Simulation summary

montebrasite (LiAl(PO4)(OH)) / DFT (r2SCAN) / V/N: 8.9 Å^3/atom; vs experimental value: volume 8.90 Å³/atom (diffraction)
Ti4VN4 (space group I4/m, no. 87) / DFT (r2SCAN) / V/N: 10.3 Å^3/atom
FeCo2 (space group P4/mmm, no. 123) / DFT (r2SCAN) / V/N: 11.3 Å^3/atom
NaAgCdSe2 (space group P2/m, no. 10) / DFT (r2SCAN) / V/N: 24.1 Å^3/atom
Nb3Tc2 (space group P4/mmm, no. 123) / r²SCAN+rVV10 / V/N: 16.3 Å^3/atom
LiOH·H2O (space group C2/m, no. 12) / rev-vdW-DF2 / V/N: 7.6 Å^3/atom; vs experimental value: volume 7.59 Å³/atom (diffraction)
NH4CoPO4·6H2O (space group Pmn21) / r²SCAN+U+rVV10 / V/N: 8.1 Å^3/atom
Cu3Ga3SiSe8 (space group P-4) / DFT (r2SCAN) / V/N: 22.4 Å^3/atom
Hg2GeSe4 (space group I-4, no. 82) / r²SCAN+rVV10 / V/N: 26.4 Å^3/atom; vs experimental value: volume 25.93 Å³/atom (diffraction)
BaCu4VO(PO4)4 (space group P42_12, no. 90) / r²SCAN+U+rVV10 / V/N: 12.0 Å^3/atom; vs experimental value: volume 12.12 Å³/atom (diffraction)
BeSiP2 (space group I-42d, no. 122) / LAK / V/N: 16.9 Å^3/atom
Fe2Ni7 (space group P-31m, no. 162) / DFT (r2SCAN) / V/N: 10.8 Å^3/atom
Ca2NdNbO6 (space group Pc, no. 7) / DFT (r2SCAN) / V/N: 13.4 Å^3/atom
TmCu3Ni4O12 (space group Im-3, no. 204) / DFT (r2SCAN) / V/N: 9.1 Å^3/atom
tetragonal SrHfO3 (space group I4/mcm, no. 140) / DFT (r2SCAN) / V/N: 13.7 Å^3/atom
Sr2ZnN2 (space group I4/mmm, no. 139) / DFT (r2SCAN) / V/N: 19.0 Å^3/atom; vs experimental value: volume 19.24 Å³/atom (diffraction)
Gd3ScO6 (space group Ia-3, no. 206) / DFT (r2SCAN) / V/N: 14.7 Å^3/atom
ZnMnSe2 (space group R3m, no. 160) / DFT (r2SCAN) / V/N: 23.9 Å^3/atom
LiSi2N3 (space group Cmc2_1, no. 36) / DFT (r2SCAN) / V/N: 9.7 Å^3/atom
As2S5 (space group Fdd2, no. 43) / r²SCAN+rVV10 / V/N: 26.9 Å^3/atom
cubic antiperovskite Ba3AsN / DFT (r2SCAN) / V/N: 31.7 Å^3/atom
ThSn (space group Fm-3m, no. 225) / DFT (r2SCAN) / V/N: 33.1 Å^3/atom
K3AlSb2 (space group Ibam) / DFT (r2SCAN) / V/N: 37.8 Å^3/atom
SrZn2O3 (space group Immm) / DFT (r2SCAN) / V/N: 12.3 Å^3/atom
BaZn(BO3)F (space group P-6) / DFT (r2SCAN) / V/N: 13.6 Å^3/atom; vs experimental value: volume 13.59 Å³/atom (diffraction)
CrB-type LaGa / DFT (r2SCAN) / V/N: 28.1 Å^3/atom
cation-ordered wurtzite Zn3WN4 / DFT (r2SCAN) / V/N: 12.2 Å^3/atom
K2CdZnF6 (space group Fm-3m) / DFT (r2SCAN) / V/N: 14.9 Å^3/atom
AgCuI2 (space group I-42d, no. 122) / r²SCAN+rVV10 / V/N: 30.4 Å^3/atom
YTiSi (space group F-43m, no. 216) / DFT (r2SCAN) / V/N: 23.0 Å^3/atom
AsCl3 (space group P212121) / HSE06+D3 / V/N: 28.0 Å^3/atom
MnCo4Pb6 (space group Cm, no. 8) / DFT (r2SCAN) / V/N: 21.3 Å^3/atom